Relaxed structures from a DFT study of interstitial Ni in Te (P3121)

They can include metastable forms and reference structures, such as a clean host or a free molecule. Learned potentials proposed many of the starting structures, and made any amorphous part.

A periodic cell (NiTe54), relaxed in DD-RSH-CAM with forces of up to 0.17 eV/Å left:
55
Lattice="-13.4167 0 0 -6.7084 -11.6192 0 -6.7084 3.8731 11.8911" pbc="T T T"
Te -13.996 -8.835 0.05
Te -5.11 -8.773 0.009
Te -11.728 -4.893 0.009
Te -5.456 -3.85 1.927
Te -12.242 0.03 1.95
Te -7.723 0.04 1.948
Te -3.285 0.031 1.948
Te -16.694 -7.702 1.964
Te -12.17 -7.735 2.026
Te -7.777 -7.716 1.983
Te -14.474 -3.841 1.958
Te -9.964 -3.836 1.993
Te -9.64 -6.774 3.892
Te -18.449 -6.651 3.906
Te -13.991 -6.679 3.911
Te -7.218 -2.864 3.862
Te -16.209 -2.817 3.925
Te -11.758 -2.837 3.914
Te -13.983 1.046 3.909
Te -5.044 0.983 3.922
Te -9.491 1.093 3.855
Te -7.402 -4.975 5.747
Te -14.02 -8.752 5.907
Te -9.599 -8.846 5.913
Te -18.488 -8.735 5.907
Te -11.887 -4.96 5.869
Te -16.254 -4.868 5.938
Te -18.47 -1.105 5.945
Te -14.015 -1.033 5.921
Te -9.553 -1.024 5.866
Ni -7.883 -2.822 7.314
Te -21.22 -7.693 7.868
Te -16.723 -7.681 7.898
Te -12.258 -7.719 7.903
Te -14.428 -3.811 7.932
Te -12.222 0.032 7.897
Te -7.768 0.026 7.888
Te -16.667 0.052 7.919
Te -10.155 -3.965 7.977
Te -18.785 -3.732 8.056
Te -13.956 1.063 9.841
Te -22.946 -6.733 9.865
Te -18.469 -6.658 9.85
Te -13.992 -6.692 9.864
Te -16.118 -2.751 9.894
Te -11.805 -2.798 9.92
Te -18.432 1.039 9.866
Te -9.522 1.044 9.858
Te -20.594 -2.839 10.014
Te -13.989 -1.041 11.841
Te -11.757 2.854 11.841
Te -16.237 -4.879 11.875
Te -9.558 -1.038 11.864
Te -16.228 2.832 11.866
Te -7.315 2.833 11.856
